Computed values

According to DFT-PBE, yttrium manganite (space group R3) (remark: not the ground state) has a net magnetic moment μ of 0.20 μB per atom. Experimentally, YMnO3 (hexagonal, P63cm) has a saturation moment per atom of 0.04 μB (in a saturating field, average per Mn over oxygen-deficient strained film on Al2O3 with coexisting ferromagnetic and antiferromagnetic regions, SQUID magnetometry).

At the DFT-PBEsol level, C2 Ga1 V1 (space group Cm) (+4.5% isotropic strain within the (001) plane) shows a strain-induced change in total energy of 37.95 meV atom⁻¹ and an average in-plane normal stress (+ tensile, − compressive) of 11.12 GPa.

According to PET-MAD-S 1.6 (machine-learned potential), B1 hafnium carbide (sheared by +1.12% between the [001] and [110] axes) has a strain-induced change in total energy of 0.741 meV atom⁻¹ and a stress in shear of 1.735 GPa.

According to PET-OMat-S (machine-learned potential), Fe1 O6 Ru1 Sb2 (space group C2/m) has a volume of 13.3 Å³/atom.

At the PBE+D3(BJ) level, Hf1 Pt1 S2 Se2 (space group Pm) (sheared by +6.75% between the [010] and [100] axes) shows a mean nearest-neighbor separation of 2.475 angstrom, a minimum first-shell distance around Se of 2.527 angstrom and a largest Se–ligand distance in the first coordination shell of 2.727 angstrom.

At the HSEsol level, Cr1 Mo1 S4 (space group P-6m2) (+1.2% isotropic strain within the (0001) plane) shows a computed Eg (direct) of 0.991 eV.

At the DFT-PBEsol level, BaSrTi2O6 (space group P4mm) (+1% biaxial strain in the (110) plane) shows a strain-induced change in total energy of 2.046 meV atom⁻¹ and an average in-plane normal stress (+ tensile, − compressive) of 2.776 GPa.

At the GFN1-xTB (tight binding) level, C1 Ge3 (space group P6_3mc) shows a volume of 18.6 Å³/atom.

According to DFT-PBEsol, In1 N4 Sc2 Y1 (space group I-4m2) has a directionally averaged hole effective mass (harmonic mean) of 0.392 m0.

At the HSE06@PBE level, Ca1 O6 Sr1 Zr2 (space group P4/mmm) shows a computed Eg (direct) of 5.621 eV.

According to DFT-PBE, Ge1 Si1 Ta1 Ti1 (space group Pmmm) (-2% isotropic strain within the (010) plane) has a near-Fermi-level density of states (DOS, window half-width ≈ 0.2 eV) of 0.452 states/eV per atom, a strain-induced change in total energy of 16.22 meV atom⁻¹ and an average in-plane normal stress (+ tensile, − compressive) of -8.447 GPa.

At the rev-vdW-DF2 level, Cr1 Nb1 S2 Se2 (space group P2/m) (uniaxial strain ∥ [010]: +2.4%) shows an a of 5.784 angstrom, a unit-cell edge length b of 3.480 angstrom, a unit-cell edge length c of 5.902 angstrom, a D_calc of 5.131 g/cm^3, a mean nearest-neighbor separation of 2.437 angstrom and a minimum first-shell distance around Se of 2.509 angstrom.

At the DFT-PBEsol level, Al5 Ga1 Sb6 (space group Cm) shows a volume of 29.2 Å³/atom.

At the PET-OMAD-S (machine-learned potential) level, PbSiGe2 (space group P3m1) (-0.8% biaxial strain in the (0001) plane) shows a volume of 25.8 Å³/atom.

At the DFT-HSE06 level, zirconium silicate (space group P2) (at the lattice parameters of TiSiO4) shows a computed Eg of 6.62 eV. When unstrained ZrSiO4 (amorphous) is measured, the band gap is 6.0 eV.

At the DFT-r2SCAN level, rutile SnO2 (space group P42/mnm) shows a polycrystalline shear modulus in the Voigt-Reuss-Hill approximation of 98.18 GPa, a Young's modulus (Voigt–Reuss–Hill average) of 254.4 GPa, an elastic constant C11 of 254.0 GPa, an elastic constant C12 of 174.6 GPa and an elastic constant C13 of 151.9 GPa. As measured, SnO2 (P42/mnm) has a shear modulus of 101.67 GPa (rutile, 298 K, Hill average from single-crystal constants, ultrasonic pulse), a Young's modulus of 263 GPa (298 K), a C11 of 261.7 GPa (single crystal), a C12 of 177.2 GPa (single crystal) and a C13 of 155.5 GPa (single crystal).